Calculated properties

compound; space group; case; method; remark; result; measured
CoCu₂SiO₄; No. 31; -; PBE+U; -; ΔHf -1.7 eV/atom; -
NbNO; No. 109; (001) plane strained biaxially by +3%; PBEsol; -; εzz (z normal to the (001) plane) -3.922 %; -
24R-carborundum; -; -; LDA; -; cell volume per atom 10 A^3/atom; volume 10.37 Å³/atom (24-layer polytype, diffraction)
CuPtCo; No. 107; -; LAK; -; "density of states N(E) averaged over approximately EF ± 0.2 eV 0.456 states/eV per atom; ⟨vF⟩ 5.275 10⁵ m/s; electron spin polarization in an energy window around EF -34.56 %; largest local magnetic moment (spin contribution) 2.189 μB"; -
Mg2ZnHgSTe3; Pmm2; -; MACE-MPA-0 (machine-learned potential); -; cell volume per atom 31 A^3/atom; -
ordered Cd₀.₅Zn₀.₅S₀.₅Se₀.₅; No. 25; +3.6% strain applied along the [010] axis; PBEsol; -; "cell length a 4.007 Å; lattice parameter b 4.200 Å; c-axis lattice parameter 5.641 Å; density 5.052 g cm⁻³; mean NN distance 2.430 Å; minimum distance from Zn to its nearest neighbors 2.357 Å"; -
ordered Sn₀.₅Ge₀.₅Se₀.₂₅S₀.₅Te₀.₂₅; No. 6; Pm-ordered, unlike-pair fraction 22%; PBE; -; calculated band gap 0.3 eV; -
HfSi3O8; C2/m; -; MACE-MPA-0+D3(BJ) (machine-learned potential); -; cell volume per atom 9 A^3/atom; -
m-hafnium dioxide; -; at p = 5 GPa; PET-MAD-S 1.6 (machine-learned potential); -; cell volume per atom 11 A^3/atom; HfO2 (P21/c) at ambient pressure: volume 11.53 Å³/atom (diffraction)
Pb₃Sn₂Si₃; No. 6; (001) plane strained biaxially by -1.6%; PBE; -; cell volume per atom 31 A^3/atom; -
FeMnP₂; No. 8; -; PET-OMat-S (machine-learned potential); -; "arithmetic mean of the Voigt and Reuss shear moduli 101.0 GPa; aggregate Young's modulus Y (VRH) 250.5 GPa; ω_max(Γ) of the simulation cell 421.3 1/cm; energy relative to the ordered Pmn21 structure -3.274 meV per atom"; -
GaAlSbBi; No. 156; (0001) plane strained biaxially by +0.75%; WC; -; cell volume per atom 31 A^3/atom; -
Pb2TeSe; P4/mmm; -; PBE; doubtful: it includes the strain energy of another functional's geometry; ΔHf -0.4 eV/atom; -
TaWTiC₃; No. 15; -; PW91; doubtful: it includes the strain energy of another functional's geometry; energy relative to the ordered Imm2 structure -0.729 meV per atom; -
SnBaO₂S; No. 123; at p = 10 GPa; r²SCAN; -; cell volume per atom 16 A^3/atom; -
Mg₂CaAs₂; No. 164; -; GW (G0W0@PBE); -; calculated Eg (direct) 2.331 eV; -
ordered AgGaSe₁.₅Te₀.₅; No. 156; -; PBE+D3(BJ); -; ΔHf -0.1 eV/atom; -
magnesium metasilicate; No. 155; -; rigid-ion Morse (force field); -; "elastic stiffness constant C44 46.13 GPa; Hill-averaged Poisson ratio 0.343; isotropic aggregate VP 9.272 km s⁻¹; polycrystalline shear wave velocity 4.531 km s⁻¹; Debye characteristic temperature from elastic data 725.8 K"; "MgSiO3 (Pnma): longitudinal speed of sound 11.03 km/s (isotropic average of Brillouin elastic constants); MgSiO3 (enstatite, Pbca): Poisson's ratio 0.22; MgSiO3 (perovskite, Pnma): transverse speed of sound 6.69 km/s (298 K); MgSiO3 (phase not stated): Debye temperature 710 K"
ordered LiTa₀.₅Nb₀.₅O₃; No. 148; +2% strain applied along the [11̄00] axis; SCAN; -; calculated band gap 3.2 eV; -
RbK₃SeTe₄; No. 160; -; PBE; -; ΔHf -0.6 eV/atom; -
beta-quartz silicon dioxide; -; (101̄0) plane strained biaxially by -1%; HSE06@PBE; -; calculated Eg (direct) 7.780 eV; unstrained SiO2 (P42/mnm): optical gap 8.75 eV (single crystal, 290 K, optical absorption threshold)
NiAs-type MoN; P63/mmc; -; PBE; -; cell volume per atom 10 A^3/atom; MoN (P63mc): volume 10.01 Å³/atom (diffraction)
Zr₂LaKO₆; No. 38; -; r²SCAN; -; hole conductivity effective mass (directional harmonic mean) 1.459 m_e; -
cobalt dibromide; -; sheet, +2.4% uniaxial strain along the shortest lattice vector; PBEsol; -; net magnetic moment μ 1.0 μ_B/atom; -